ordered NbAs0.5P0.5 (010) in Imm2, t_film = 6.8 Å | DFT-PBEsol | mean nearest-neighbour distance: 2.494 Å | film thickness (nucleus to nucleus): 5.550 Å | shortest interatomic distance: 2.450 Å
platinum diarsenide (PtAs2) in Pa-3, Pd_Pt, on 1 of 8 sublattice sites | PET-OMat-S (machine-learned potential) | energy of substitution: 0.58 eV
SnGeSeTe in Pmc21, freestanding sheet, 3 monolayers | HSE06@PBE (remark: doubtful) | conduction band minimum below the vacuum level: 3.44 eV
Ga6As5Sb in R3, Si_Ga (site 3 of 4), on 1 of 12 sublattice sites | DFT-PBEsol | calculated energy of the lowest unoccupied state relative to the highest occupied state: 0.000 eV
rutile vanadium(IV) oxide (100) in P42/mnm, t_film = 4.5 Å | PET-OMat-S (machine-learned potential) | specific surface energy: 1.00 J m-2
ScAgGe in P31m, Ga_Ge (next to 6 Ag and 3 Sc), on 1 of 18 sublattice sites | DFT-r2SCAN | energy of substitution: 0.07 eV
Al6P5As in Pmm2, neutral P vacancy (site 2 of 3), 24-atom cell | DFT-PBE (remark: doubtful: the moment doesn't fit the electron count, so bands are partly filled on this k-mesh) | cell spin magnetic moment: 0.889 μB | max. atomic spin moment ms: 0.069 μB
ordered Ga0.5Al0.5P (100) in P-4m2, t_film = 13.6 Å | DFT-PBEsol | ionisation energy: 5.51 eV
ordered Si0.5Sn0.5 (11-20) in R-3m, hydrogen-terminated film, 6.4 Å thick | PW91 | conduction band minimum below the vacuum level: 3.49 eV
zinc-blende ZnS (110), t_film = 9.5 Å | DFT-PBEsol | ionisation energy: 6.03 eV; vs measured: ionisation energy = 7.5 eV ((110) face, photoemission)
Rb2LiRhCl6 (10-10) in P-3m1, t_film = 6.0 Å | PBE0@PBE | ionisation energy: 6.74 eV
C4Si in R-3m | DFT-PBEsol | cell volume per atom: 7.5 Å3/atom
zinc-blende indium(III) nitride (110), t_film = 8.9 Å | DFT-HSE06 | calculated band gap Eg: 1.10 eV; vs measured: bulk InN (zincblende, F-43m): band gap = 0.61 eV (direct)
HfZrSe3S3 in Pm, As substituting for S (site 3 of 3), 1 in 12 | PBE+D3(BJ) (remark: doubtful) | energy of substitution: 2.37 eV
beta-ruthenium tetraphosphide (010) in P-1, t_film = 13.2 Å | DFT-r2SCAN | ionisation energy: 5.33 eV
Zr3Al, (0001) film, about 10 Å thick, with Nb for the outermost Zr | optB88-vdW | electronic DOS in a window of about ±0.2 eV centered on the Fermi energy: 1.123 states/eV per atom
MnNiTe2 (10-10) in P-3m1, t_film = 13.9 Å | MS2 (remark: doubtful) | electronic DOS in a window of about ±0.2 eV centered on the Fermi energy: 0.359 states/eV per atom | spin polarisation in the vicinity of the Fermi level: 34.24 % | max. atomic spin moment ms: 3.827 μB
HfSnO4 in Cmmm, (010) surface, 10.3 Å film | DFT-PBEsol | conduction band minimum below the vacuum level: 5.82 eV
SrPdAuGe2 in F222 | vdW-DF-cx | electronic DOS in a window of about ±0.4 eV centered on the Fermi energy: 0.443 states/eV per atom
TaSi4C5 in R3m | GFN1-xTB (tight binding) | electronic DOS in a window of about ±0.4 eV centered on the Fermi energy: 0.266 states/eV per atom
α-lithium metaaluminate (11-20), t_film = 4.2 Å | DFT-PBE | mean nearest-neighbour distance: 1.866 Å | film thickness (nucleus to nucleus): 2.831 Å | shortest interatomic distance: 1.758 Å
Zr2Mo3WN6 in Cm | DFT-r2SCAN | calculated band gap Eg: 0.00 eV
HfPtS2Se2 in Imm2 | HSE06+D3(BJ)-ATM | calculated Eg^dir: 1.328 eV
Li2HfO3 in C2/c, (010) surface, 8.9 Å film | rSCAN | ionisation energy: 5.85 eV